First-principles data

Compound, Symmetry, Functional, Compression modulus [GPa], measured
Mg4TiO5, No. 139, r²SCAN, 171, -
TlCd2O2(BO3), No. 12, r²SCAN, 133, -
MnCo2Ir7, No. 6, r²SCAN, 298, -
Ti2Fe4AlSiH, Pmmm, r²SCAN, 225, -
Hf3AsN3, No. 160, r²SCAN, 184, -
BiRuSe, No. 14, r²SCAN, 118, -
Ba3Ge4Se, No. 140, r2SCAN+rVV10, 38, -
BaRh2Se4, No. 59, r2SCAN+rVV10, 62, -
In2SbSe2, No. 166, r2SCAN+rVV10, 26, -
MnW4(NO)(N3)23, No. 1, r2SCAN+rVV10, 15, -
KTl3In4Te8, No. 89, r2SCAN+rVV10, 26, -
BaYbO2, No. 166, LDA, 118, -
Cs3KLi2(PO4)2, P21/m, r²SCAN, 36, -
WReAlSi3, No. 38, r²SCAN, 229, -
EuGe2-type BaSi2, -, r2SCAN+rVV10, 57, "BaSi2 (Pnma): bulk modulus 27.94 GPa (powder, high-pressure X-ray diffraction)"
PtGe3O8, No. 15, r²SCAN, 255, -